{"formula": "SRO", "sg": "I4/mcm", "case": "+1.5% biaxial strain in the (110) plane", "xc": "LDA (VWN)", "total magnetic moment per atom [μ_B/atom]": 0.26, "experimental value": "unstrained SrRuO3 (GdFeO3-type orthorhombic perovskite, Pnma): saturation moment per atom 0.32 μB (approximate)"}
{"formula": "AgCd3CoRu3", "sg": "P4mm", "xc": "r2SCAN", "total magnetic moment per atom [μ_B/atom]": 0.63}
{"formula": "Cu3F12FeK4", "sg": "Amm2", "xc": "r2SCAN", "total magnetic moment per atom [μ_B/atom]": 0.20}
{"formula": "Fe5Pt2Ru", "sg": "Cmmm", "case": "+2.25% shear strain between [100] and [010]", "xc": "PBE", "total magnetic moment per atom [μ_B/atom]": 1.67}
{"formula": "Mn3Fe9Co4", "sg": "Pmmm", "case": "+1.5% uniaxial strain along [001], other dimensions held", "xc": "PBE", "total magnetic moment per atom [μ_B/atom]": 2.07}
{"formula": "CMnNb", "sg": "Pnc2", "xc": "r2SCAN", "total magnetic moment per atom [μ_B/atom]": 0.69}
{"formula": "BaCrSb2", "sg": "I4/mmm", "case": "+1.5% uniaxial strain along [001]", "xc": "r2SCAN", "total magnetic moment per atom [μ_B/atom]": 0.00}
{"formula": "FeNi6Pt", "sg": "Fm-3m", "xc": "PBEsol", "total magnetic moment per atom [μ_B/atom]": 0.86}
{"formula": "AlB2-type CrB2", "sg": "P6/mmm", "xc": "SCAN", "total magnetic moment per atom [μ_B/atom]": 0.62}
{"formula": "Heusler MnNi2Sn", "xc": "PBE", "total magnetic moment per atom [μ_B/atom]": 0.99, "experimental value": "saturation moment per atom 1.02 μB"}
{"formula": "CsMoO3", "sg": "Pm-3m", "case": "on the lattice of CsMoF3", "xc": "PBE", "total magnetic moment per atom [μ_B/atom]": 0.00}
{"formula": "YBiCr2O6", "sg": "R3", "xc": "rVV10+U", "total magnetic moment per atom [μ_B/atom]": 0.60}
{"formula": "Al2CoIr", "sg": "P4/mmm", "case": "+2% uniaxial strain along [110]", "xc": "rSCAN", "total magnetic moment per atom [μ_B/atom]": 0.09}
{"formula": "CeOTe", "sg": "P3m1", "case": "-0.8% biaxial strain in the (11-20) plane", "xc": "LDA", "total magnetic moment per atom [μ_B/atom]": 0.01}
{"formula": "BaSr4V5O15", "sg": "P4/mmm", "xc": "r2SCAN", "total magnetic moment per atom [μ_B/atom]": 0.20}
{"formula": "CaSrRu2O6", "sg": "Amm2", "xc": "PBEsol", "total magnetic moment per atom [μ_B/atom]": 0.01}
{"formula": "Al2CoCu", "sg": "P4/mmm", "case": "-1.5% uniaxial strain along [100]", "xc": "PBE", "total magnetic moment per atom [μ_B/atom]": 0.12}
{"formula": "CdMnSeTe", "sg": "Cm", "case": "-1.5% uniaxial strain along [100]", "xc": "HSE06", "total magnetic moment per atom [μ_B/atom]": 0.00}
{"formula": "1T-iron(II) chloride", "sg": "P-3m1", "xc": "PBE", "total magnetic moment per atom [μ_B/atom]": 1.33, "experimental value": "FeCl2 (R-3m): saturation moment per atom 1.467 μB (single crystal, in a saturating field, 4.2 K, saturation magnetisation above the metamagnetic transition)"}
{"formula": "Na2CaCoF7", "sg": "Ima2", "xc": "r2SCAN", "total magnetic moment per atom [μ_B/atom]": 0.36}
{"formula": "CrKLaO4", "sg": "Cmmm", "case": "spins ferromagnetic", "xc": "PBE", "total magnetic moment per atom [μ_B/atom]": 0.29}
{"formula": "Fe2Co2Ni", "sg": "R3m", "case": "-4.5% biaxial strain in the (0001) plane", "xc": "PBE", "total magnetic moment per atom [μ_B/atom]": 1.60}
{"formula": "EuCd2As2", "sg": "P-3m1", "case": "on the lattice of BaCd2As2", "xc": "LDA (VWN)", "total magnetic moment per atom [μ_B/atom]": 1.39, "experimental value": "unstrained EuCd2As2 (trigonal layered, P-3m1): saturation moment per atom 1.4 μB (4 K, magnetometry)"}
{"formula": "nickel monosulfide", "sg": "P6_3/mmc", "case": "on the lattice of CuS", "xc": "PBE", "total magnetic moment per atom [μ_B/atom]": 0.25}
{"formula": "rocksalt nickel monoxide", "case": "-1.5% biaxial strain in the (001) plane", "xc": "TPSS", "remark": "not the ground state", "total magnetic moment per atom [μ_B/atom]": 0.95}
{"formula": "LaLiMn2O6", "sg": "Pmc2_1", "xc": "r2SCAN", "total magnetic moment per atom [μ_B/atom]": 0.60}
{"formula": "MnO4Ti", "sg": "Cmmm", "case": "+2.4% biaxial strain in the (100) plane", "xc": "LDA", "total magnetic moment per atom [μ_B/atom]": 0.00}
{"formula": "BiCrS2Br2", "sg": "Pmm2", "case": "+3.6% uniaxial strain along [010], other dimensions held", "xc": "vdW-DF2", "total magnetic moment per atom [μ_B/atom]": 0.50}
{"formula": "Co2FeNi2", "sg": "I4/mmm", "xc": "RPBE", "total magnetic moment per atom [μ_B/atom]": 1.46}
{"formula": "γ′-Fe4C", "sg": "Pm-3m", "xc": "PBE", "total magnetic moment per atom [μ_B/atom]": 1.61}
{"formula": "AlInMnNi", "sg": "P4/mmm", "xc": "PBE", "total magnetic moment per atom [μ_B/atom]": 0.67}
{"formula": "Fe3O4", "sg": "F-43m", "xc": "HSEsol", "total magnetic moment per atom [μ_B/atom]": 1.29, "experimental value": "Fe3O4 (inverse spinel, Fd-3m): saturation moment per atom 0.57 μB (0 K, rounded value)"}